Computed values

- Si4CGe3 in Pm, +2.4% [001] uniaxial strain: PET-MAD-S 1.6 (machine-learned potential) V/N 18.7 Å^3/atom
- rhombohedral molybdenum disulphide, +3.6% [11-20] uniaxial strain, lateral dimensions fixed: GFN1-xTB (tight binding) (remark: doubtful: it relaxed to a cell whose proportions differ from the given one's by over 8%; without LO-TO splitting) highest Γ-point phonon frequency 391 cm^-1 [measured: unstrained MoS2 (P63/mmc): highest zone-centre phonon 470 cm⁻¹ (300 K, infrared reflectivity)]
- Pb2ZrSnO6 in Amm2, -2.25% biaxial strain in the (100) plane: PBEsol maximum first-shell O–neighbour separation r_max 2.109 Å, perpendicular strain ε⊥ along the (100) normal 1.601 %
- B1 scandium nitride: PET-OMat-S (machine-learned potential) (remark: without LO-TO splitting) highest Γ-point phonon frequency 278 cm^-1 [measured: ScN (Fm-3m): highest zone-centre phonon 340.7 cm⁻¹ (film, spectroscopic ellipsometry)]
- Na2LiAlH6 in Fm-3m, +2% uniaxial strain along [110], other dimensions held: PBEsol E_strained − E_unstrained 0.747 meV per atom, uniaxial stress σ (positive in tension) 1.471 GPa
- CrFeCoAg in F-43m: r2SCAN density of electronic states g(E) within roughly 0.2 eV on either side of the Fermi level 0.814 states/eV per atom, average band velocity magnitude at EF 2.397 10⁵ m/s, degree of spin polarisation around EF -31.47 %, largest single-site spin moment (m_max) 3.141 Bohr magnetons
- Bi2PbSnO6 in R-3: HSEsol theoretical band gap 2.62 eV
- 3R-MoTe2 in R3m: HSE06@PBE theoretical Eg (direct) 1.531 eV [measured: MoTe2 (P63/mmc): smallest direct gap 1.03 eV (room-temperature photoluminescence)]
- Pb2BiTaO6 in P4/mmm: PBEsol+U density of states at the Fermi level 0.194 states/eV per atom
- NaInTe2 in I4/mcm, P = 1 GPa: PBEsol direction-averaged hole mass mh (harmonic mean) 0.437 m0
- Na2WTlF6 in Fm-3m: PBEsol V/N 20.0 Å^3/atom
- PbO (lead(II) oxide) in Pmn21: LDA (remark: without LO-TO splitting) highest Γ-point phonon frequency 420 cm^-1